DFT results

| Compound | Symmetry | System | Functional | Remark | Result | measured |
|---|---|---|---|---|---|---|
| Cu | Fm-3m | (111) surface, 8.4 Å film | PBEsol+D3 | - | electronic DOS in a window of about ±0.2 eV centered on the Fermi energy 0.302 states/eV per atom | - |
| monoclinic Fe₅CoNi₄(110) slab | P2/m, No. 10 | 8.5 Å film | GGA-PBEsol | - | electronic DOS in a window of about ±0.2 eV centered on the Fermi energy 0.973 states/eV per atom; spin polarization around the Fermi energy -54.95 %; largest on-site spin moment 2.894 μB | - |
| zinc-blende aluminium arsenide | F4̄3m, No. 216 | - | PET-MAD-S 1.6 (machine-learned potential) | - | V/N 23 Å³ per atom | volume 22.67 Å³/atom (diffraction) |
| rhombohedral rubidium(I) oxide (Rb₂O) | R3̄m, No. 166 | (112̄0) slab, 10.7 Å film | GGA-PBEsol | doubtful: it includes the strain energy of another functional's geometry | surface energy per unit area 0.3 J/m^2 | - |
| orthorhombic TaNbN₂ | Imm2, No. 44 | - | WC | doubtful: it includes the strain energy of another functional's geometry | ΔEf -1.6 eV per atom | - |
| CaCuO2 | P4/mmm | neutral Ca-on-Cu antisite, 32-atom cell | GGA-PBEsol | - | mean radial displacement of the defect's first coordination shell (positive outward) 0.101 Å; largest displacement of a host atom 0.198 Å | - |
| titanium(IV) oxide-II | Pbcn, No. 60 | - | GGA-PBEsol | - | a-axis lattice constant 4.541 Å; unit-cell parameter b 5.498 Å; c 4.886 Å | a = 4.531, b = 5.501, c = 4.906 Å (powder, on the paper's own axes) |
| orthorhombic K₂CuAs | Cmcm, No. 63 | - | HSE | - | calculated band gap Eg 1.7 eV | - |
| InGaBAs3 | P3m1 | Sn substituting for As (next to 3 B and 1 Ga), 1 in 12 | GGA-PBE | - | substitution energy E_sub 0.0 eV | - |
| NiAs-type titanium monosulphide(101̄0) slab | - | 11.3 Å film | revPBE | - | electronic DOS in a window of about ±0.2 eV centered on the Fermi energy 0.874 states/eV per atom | - |
| trigonal AlBN₂(112̄0) slab | P3m1, No. 156 | 7.1 Å film | GGA-PBEsol | - | ionisation energy 5.0 eV | - |
| CsCl-type caesium iodide(110) slab | - | 16.5 Å film | HSE | - | electron affinity χ 1.4 eV | CsI (Pm-3m): electron affinity 0.1 eV |
| tetragonal magnesium dihydride(001) slab | - | 9.0 Å film | r²SCAN | - | electron affinity χ 1.8 eV | - |
| rhombohedral dibismuth triselenide | - | two-dimensional (2D) nanosheet, 3 layers | r2SCAN+D3(BJ) | - | calculated band gap Eg 0.7 eV | Bi2Se3 (tetradymite-type layered, R-3m): optical gap 0.82 eV (few layers, film, 2 layers, optical absorption) |
| C15 NbCo₂ | Fd3̄m, No. 227 | Zr replacing Nb, 1 in 8 | SevenNet-0 (machine-learned potential) | - | substitution energy E_sub -0.3 eV | - |
| orthorhombic Ga₃PAs₂ | Imm2, No. 44 | - | GGA-PBEsol | - | V/N 22 Å³ per atom | - |
| Cs2FI | R-3m | (11-20) surface, 4.8 Å film | GGA-PBE | - | surface energy per unit area 0.0 J/m^2 | - |
| 3R-tungsten(IV) sulfide | - | two-dimensional (2D) nanosheet, 1 layer | HSE06@PBE | - | electron affinity χ 3.5 eV | - |
| monoclinic TiVGeSi₃ | C2, No. 5 | - | PET-MAD-S 1.6 (machine-learned potential) | - | Hill-averaged shear modulus GH 119.6 GPa; aggregate Young's modulus Y (VRH) 281.1 GPa | - |
| WMoSi₄ | - | slab model of the (100) surface, about 8 Å thick ({001} on the underlying tetragonal axes), with As for the outermost Si | LDA+SOC | - | WF 5.0 eV | - |
| Sc₄SeS₅ | - | two-dimensional (2D) nanosheet | GGA-PBE | - | ΔEf -1.7 eV per atom | - |
| TaSi3C4 | P3m1 | neutral C interstitial, 32-atom cell, from the pure elements | GGA-PBE | - | formation energy 1.9 eV | - |
| cubic Si₃Ge₅ | P4̄3m, No. 215 | - | GFN1-xTB (tight binding) | - | V/N 23 Å³ per atom | - |
| orthorhombic SrCaSi | Pnma, No. 62 | neutral native Ca interstitial, 24-atom cell, from the pure elements | MACE-MPA-0 (machine-learned potential) | - | formation energy 2.0 eV | - |